First-principles data

r²SCAN+rVV10 gives Li2MgSnTe4 (space group I-4) a volume of 32.4 Å³/atom.
r²SCAN+rVV10 predicts that BiPd2Te3 (space group P3m1, #156) has a volume of 24.9 Å³/atom.
r2SCAN meta-GGA gives LuNiSn4 (space group Cmmm) a density of 8.67 g/cm³, an energy above competing phases of 68 meV/atom, a cohesive energy of 3.94 eV/atom and a states at Fermi level of 0.37 per eV per atom.
r²SCAN+rVV10 gives Zn5Sb2Br4 (space group P31m, #157) a volume of 30.4 Å³/atom.
r2SCAN meta-GGA gives KNa3Pb4O6 (space group R3) a theoretical band gap of 2.09 eV.
HSE06 hybrid DFT gives Li2HgGeTe4 (space group I-42m) a theoretical band gap of 0.00 eV.
r2SCAN meta-GGA gives TlCu2Br3 (space group Cmcm, #63) a formation energy of -0.56 eV/atom.
r2SCAN meta-GGA gives Cs2Pb2ClF5 (space group P4mm, #99) a formation energy of -2.55 eV/atom.
r2SCAN meta-GGA predicts that Chevrel phase LiMo6S8 has a share of sunlight that a flat surface absorbs of 61 %, a transmittance of daylight through a film 200 nm thick of 0.0 %, a ratio of the second-greatest to the greatest of the three principal plasma energies of 0.84, a reflectance at 555 nm of 38 %, a plasmonic quality −ε1/ε2 at 555 nm of 0.00 and a contrast of the reflectance between polarisations at 555 nm of 4 points.
r2SCAN meta-GGA gives Ba3CaPt2 (space group R3m) a share of sunlight that a flat surface absorbs of 54 %, a plasmonic quality −ε1/ε2 at 633 nm of 0.30, a reflectance at 633 nm of 44 %, a transmittance of daylight through a film 10 nm thick of 54 %, a contrast of the reflectance between polarisations at 633 nm of 6 points and a ratio of the second-greatest to the greatest of the three principal plasma energies of 0.92.
r²SCAN, for the best-conducting or the mean polarisation predicts that D023 ZrAl3 (space group I4/mmm) has an energy of the lowest plasmon for the best-conducting or the mean polarisation of 16.40 eV.
r2SCAN meta-GGA gives TlPbBi (space group P-6m2, #187) a magnetic moment of 0.00 μB/atom.
rev-vdW-DF2 gives Na2O (space group Fm-3m, #225) a theoretical band gap of 1.99 eV.
a fit to the RPA's screening (on r²SCAN's bands) gives CsTlTeS2 (space group Cc) an inverse range of the screening of 1.17 Å⁻¹.
r2SCAN meta-GGA predicts that AgSCN (space group P63mc, #186) has a volume of 22.7 Å³/atom. Experimentally, AgSCN (C2/c) has a volume of 17.71 Å³/atom (diffraction).
r2SCAN meta-GGA gives LuScRuPt (space group F-43m, #216) a resistivity at 300 K of 3.9 μΩ cm.
rev-vdW-DF2 gives Cs4PbSbF3 (space group P3m1, #156) a magnetic moment of 0.00 μB/atom.
HSE06 hybrid DFT gives SrMgAsF (space group P4/nmm, #129) a theoretical least direct gap of 2.16 eV.
r2SCAN meta-GGA predicts that Ca2NiCd (space group Cmcm, #63) (remark: the magnetic order is undecided) has a magnetic moment of 0.00 μB/atom.
r2SCAN meta-GGA predicts that ullmannite-type IrSbSe (space group P213) has an electron effective mass of 1.14 m_e.
G₀W₀@r²SCAN gives pseudobrookite Sc2TiO5 a least direct gap by G0W0 from r2SCAN of 5.49 eV and an excess of the least direct gap over the band gap by G0W0 from r2SCAN of 0.08 eV.
HSE06 hybrid DFT gives KNaS2O3 (space group P-3m1, #164) a volume of 19.6 Å³/atom.
r²SCAN+rVV10 gives KAuHg2H2 (space group Immm) a volume of 21.8 Å³/atom.
DFT (PBEsol) gives Zr4IrCu (space group I422, #97) a logarithmic mean energy of the phonons that couple of 12.3 meV, a London penetration depth without defects of 91 nm, a coherence length without defects of 28 nm, a spread of the superconducting gap over the Fermi surface of 28 % and a product of λ and the phonons' mean square energy of 174 meV².